Simulation summary

* RbFe2Te3 (space group Cmcm): PBE density 4.96 g cm⁻³, energy relative to competing phases 14 meV/atom, cohesive energy (E_coh) 3.33 eV per atom
* MgOs3B4 (space group Cmcm): PBE V/N 10.6 Å3/atom; vs experiment: volume = 10.53 Å³/atom (diffraction)
* Li10Be2O7 (space group P-1): PBE enthalpy of formation -2.00 eV per atom
* Ra3BaCo4O12 (space group Imm2): r²SCAN+U (remark: the magnetic order is undecided) magnetic moment 0.00 μB per atom
* Sc2Co3In (space group P6_3/mmc): r2SCAN density 6.63 g cm⁻³, energy relative to competing phases 67 meV/atom, cohesive energy (E_coh) 4.36 eV per atom, DOS(EF) 0.50 per eV per atom
* B4O5S (space group C2): PBE V/N 26.7 Å3/atom
* Na6CaSe4 (space group P6_3mc): r²SCAN+rVV10 calculated band-gap energy 2.61 eV
* Ag2CoCrO4 (space group P-3m1): r2SCAN maximum local moment m_max 2.36 μ_B, spontaneous magnetization 0.00 T, ferromagnetic stabilization energy relative to the lowest competing magnetic order -37 meV per magnetic atom